| Crystal | Symmetry | System | Theory | Remark | Volume [Å³/atom] | experiment |
|---|---|---|---|---|---|---|
| NaAlSe2 | P-3m1 | - | DFT (r2SCAN) | - | 21.0 | NaAlSe2 (C2/c): volume 24.88 Å³/atom (diffraction) |
| Mg2Sc6O | Fm-3m | at 3 GPa | PET-OMAD-S (machine-learned potential) | - | 19.3 | - |
| W3GaC2 | P63/mmc | under 12 GPa pressure | OFR2 | - | 11.8 | - |
| PtB | I41/amd | - | MACE-MPA-0 (machine-learned potential) | doubtful: it relaxed to a cell whose proportions differ from the given one's by over 8% | 11.2 | PtB (P63/mmc): volume 9.91 Å³/atom (diffraction) |
| ZnSnS | P3m1 | - | DFT (PBEsol) | - | 20.0 | - |
| Ca3Au2Zn2Sb4 | P-3m1 | - | PET-MAD-S 1.6 (machine-learned potential) | - | 25.9 | - |
| GaAl4AsSb4 | Imm2 | under 3 GPa pressure | PET-OMAD-S+D3(BJ) (machine-learned potential) | - | 25.6 | - |
| PtAuAg2 | R-3m | uniaxial [0001] strain of -2.4% | DFT (PBEsol) | - | 16.0 | - |
| LiAlO2 | Cm | - | DFT (r2SCAN) | - | 11.4 | LiAlO2 (P41212): volume 10.52 Å³/atom (diffraction) |
| SnGeSi4C4 | Cm | - | DFT (r2SCAN) | - | 13.1 | - |
| ScCuZnAl | F-43m | - | DFT (LDA) | - | 14.4 | - |
| TiNb15 | Pm-3m | under biaxial strain of +2.4% in the (110) plane | HISS | - | 17.9 | - |
| HfSbTe4 | P2/m | - | rev-vdW-DF2 | - | 31.8 | - |
| Cu3Au-type Ni3Sn | - | - | OFR2 | - | 12.4 | volume 13.03 Å³/atom (diffraction) |
| TiCuAgF8 | P3m1 | under 12 GPa pressure | DFT (PBEsol) | doubtful | 11.5 | - |
| Ti3Fe2Pd | P4/mmm | under biaxial strain of +2% in the (001) plane | EAM (force field) | - | 15.0 | - |
| C16H10ZnN4O2 | P-1 | under 2 GPa pressure | PET-OMAD-S+D3(BJ) (machine-learned potential) | - | 8.7 | - |
| Sr3Zn6Al3SiGe2 | C2 | - | DFT (PBEsol) | - | 19.5 | - |
| fluorite TiO2 | Fm-3m | - | PET-OMat-S (machine-learned potential) | - | 9.4 | TiO2 (P42/mnm): volume 10.38 Å³/atom (diffraction) |
| Ti3Co4Pt | R-3m | - | PET-OMat-S (machine-learned potential) | - | 12.9 | - |
| TaNiGa | P-62m | -2% biaxial strain in the (0001) plane | PET-OMat-S (machine-learned potential) | - | 14.2 | - |
| CsPbInBr5Cl | P1 | under 1.5 GPa pressure | MACE-MPA-0 (machine-learned potential) | - | 33.3 | - |
| Bi3Se4 | R-3m | -2% uniaxial strain along [0001] | GFN1-xTB (tight binding) | doubtful: it relaxed to a cell whose proportions differ from the given one's by over 8% | 25.6 | unstrained Bi3Se4 (R-3m): volume 29.67 Å³/atom (diffraction) |
| InB4PSb4 | I-4 | - | DFT (PBEsol) | - | 18.8 | - |